{"formula": "HfAu2Zn", "sg": "Fm-3m", "xc": "PET-OMAD-S (machine-learned potential)", "remark": "without LO-TO splitting", "maximum zone-center phonon frequency (no LO-TO splitting) [1/cm]": 130}
{"formula": "C", "sg": "Fd-3m", "case": "-0.8% uniaxial strain along [001]", "xc": "GGA-PBE", "remark": "without LO-TO splitting", "maximum zone-center phonon frequency (no LO-TO splitting) [1/cm]": 1313, "experiment": "unstrained C (diamond, Fd-3m): highest zone-centre phonon 1332 cm⁻¹ (single crystal, T2g, Raman)"}
{"formula": "LaPb3", "sg": "Pm-3m", "xc": "LDA (VWN)", "calculated band gap E_g [eV]": 0.00, "experiment": "band gap 0 eV (Cu3Au type, a metal, no gap)"}
{"formula": "cubic cadmium sulfide", "sg": "F-43m", "case": "+2.4% biaxial strain in the (001) plane, other dimensions held", "xc": "GGA-PBEsol", "average nearest-neighbor distance ⟨d_NN⟩ [Å]": 2.566, "minimum distance from Cd to its nearest neighbors [Å]": 2.566, "d_max from Cd to its first coordination shell [Å]": 2.566}
{"formula": "Ba2NCl", "sg": "R-3m", "xc": "GGA-PBEsol", "m_h* (harmonic average over directions) [m₀]": 1.563}
{"formula": "CaGaC", "sg": "P4/nmm", "xc": "GGA-PBEsol", "lowest ω_opt(Γ) (< 0 if imaginary) [1/cm]": 37.91}
{"formula": "Rb2Te", "sg": "Fm-3m", "case": "on the lattice of K2Te", "xc": "GW (G0W0 from PBE)", "calculated smallest valence-to-conduction band gap at the same k-point [eV]": 4.032}
{"formula": "magnesium aluminate spinel", "sg": "Fd-3m", "xc": "GGA-PBE", "m_h* (harmonic average over directions) [m₀]": 2.555}
{"formula": "wurtzite ZnS", "sg": "P63mc", "case": "at 16 GPa", "xc": "GGA-PBEsol", "(V − V_0)/V_0 [%]": -13.54}
{"formula": "InB3N4", "sg": "P-43m", "xc": "GGA-PBE", "m_h* (harmonic average over directions) [m₀]": 0.968}
{"formula": "AgIn", "sg": "P-6m2", "xc": "r²SCAN", "electron-phonon resistivity at 300 K [μΩ cm]": 13.3}
{"formula": "ZnSnSb2", "sg": "I-42d", "xc": "GGA-PBEsol", "cell volume per atom [A^3/atom]": 31.1}
{"formula": "In2AlP2As", "sg": "I-4m2", "xc": "GGA-PBEsol", "calculated band gap E_g [eV]": 0.85}
{"formula": "lithium antimonide (Li3Sb)", "sg": "Fm-3m", "case": "+5.4% shear strain between [001] and [110]", "xc": "GGA-PBEsol", "lowest ω_opt(Γ) (< 0 if imaginary) [1/cm]": 153.2}
{"formula": "Na4ClF3", "sg": "Pm-3m", "xc": "BLYP", "remark": "doubtful: the cell and its end members may not have kept one structure", "mixing energy relative to NaCl and NaF in the Fm-3m structure [meV per atom]": 119.3}
{"formula": "Ti2CuAl", "sg": "P4/mmm", "xc": "EAM (force field)", "C44 [GPa]": 50.70, "Poisson's ratio (Hill)": 0.355, "polycrystalline longitudinal sound velocity [km/s]": 5.067, "aggregate shear-wave velocity V_S [km/s]": 2.400, "Debye temperature (elastic) [K]": 318.9}
{"formula": "NiCu2Al", "sg": "F-43m", "xc": "r²SCAN", "remark": "doubtful: it includes the strain energy of another functional's geometry", "enthalpy of formation [eV per atom]": -0.28}
{"formula": "ScAlN2", "sg": "P3m1", "xc": "rev-vdW-DF2", "cell volume per atom [A^3/atom]": 12.4}
{"formula": "hafnium titanate (HfTiO4)", "sg": "I41/amd", "xc": "r²SCAN", "calculated band gap E_g [eV]": 4.00, "experiment": "HfTiO4 (orthorhombic, Pbcn): optical gap 3.42 eV (nanostructure, nanocrystalline sputtered film, allowed indirect transition, optical transmission)"}
{"formula": "B1 magnesium sulfide", "case": "+1% uniaxial strain along [001]", "xc": "GGA-PBEsol", "K_0 [GPa]": 76, "experiment": "MgS (Fm-3m): bulk modulus 78.9 GPa (powder, high-pressure equation of state)"}
{"formula": "Al3Ag", "sg": "P4/mmm", "case": "on the lattice of Ru3Ag", "xc": "r²SCAN", "electronic density of states near the Fermi level (within about 0.2 eV) [states/eV per atom]": 0.270, "Fermi velocity averaged over the Fermi surface [10⁵ m/s]": 11.44, "shear modulus (VRH average) [GPa]": 67.51, "E_VRH [GPa]": 178.0, "C11 [GPa]": 317.7, "C12 [GPa]": 87.50}
{"formula": "A15 V3Au", "sg": "Pm-3n", "xc": "PET-OMat-S (machine-learned potential)", "cell volume per atom [A^3/atom]": 14.5, "experiment": "V3Au (Pm-3m): volume 15.57 Å³/atom (diffraction)"}
{"formula": "ZrAgCuAl", "sg": "P4mm", "xc": "GGA-PBEsol", "electronic density of states near the Fermi level (within about 0.2 eV) [states/eV per atom]": 0.628, "Fermi velocity averaged over the Fermi surface [10⁵ m/s]": 4.414, "shear modulus (VRH average) [GPa]": 42.31, "E_VRH [GPa]": 114.0, "C11 [GPa]": 144.8, "C12 [GPa]": 109.7}
{"formula": "NiCuAl", "sg": "P3m1", "xc": "GGA-PBEsol", "electronic density of states near the Fermi level (within about 0.2 eV) [states/eV per atom]": 0.532, "Fermi velocity averaged over the Fermi surface [10⁵ m/s]": 4.927, "shear modulus (VRH average) [GPa]": 58.52, "E_VRH [GPa]": 155.4, "C11 [GPa]": 230.3, "C12 [GPa]": 107.0}
{"formula": "AuIn2", "sg": "Fm-3m", "case": "+2% biaxial strain in the (111) plane", "xc": "PET-MAD-S 1.6 (machine-learned potential)", "remark": "without LO-TO splitting", "maximum zone-center phonon frequency (no LO-TO splitting) [1/cm]": 115}
{"formula": "zinc-blende cadmium selenide", "xc": "PBEsol+D3(BJ)", "electron effective mass [m₀]": 0.05, "experiment": "CdSe (F-43m): electron mass 0.119 m_e (film, doped, 10.5 nm, 4.2 K, cyclotron resonance)"}
{"formula": "ZrTi2C3", "sg": "P-3m1", "xc": "GGA-PBEsol", "electron-phonon resistivity at 300 K [μΩ cm]": 14.9}
{"formula": "AuGa2", "sg": "Fm-3m", "case": "+1.5% uniaxial strain along [001]", "xc": "GGA-PBEsol", "density [g/cm3]": 9.890, "average nearest-neighbor distance ⟨d_NN⟩ [Å]": 2.638, "minimum distance from Ga to its nearest neighbors [Å]": 2.638, "d_max from Ga to its first coordination shell [Å]": 2.638, "mean transverse normal strain [%]": -0.618}
{"formula": "YScGaN3", "sg": "P3m1", "xc": "PBE+SOC", "electron effective mass [m₀]": 0.36}
{"formula": "Al2BP3", "sg": "P3m1", "case": "-0.8% biaxial strain in the (0001) plane", "xc": "GGA-PBEsol", "calculated band gap E_g [eV]": 0.72}
{"formula": "BAlN2", "sg": "P-4m2", "xc": "PET-OMAD-S (machine-learned potential)", "C44 [GPa]": 192.3, "Poisson's ratio (Hill)": 0.237, "empirically estimated Vickers hardness [GPa]": 25.14, "polycrystalline longitudinal sound velocity [km/s]": 11.94, "aggregate shear-wave velocity V_S [km/s]": 7.012, "Debye temperature (elastic) [K]": 1154}
{"formula": "NbCu2Al", "sg": "Fm-3m", "xc": "GGA-PBEsol", "remark": "without LO-TO splitting", "maximum zone-center phonon frequency (no LO-TO splitting) [1/cm]": 271}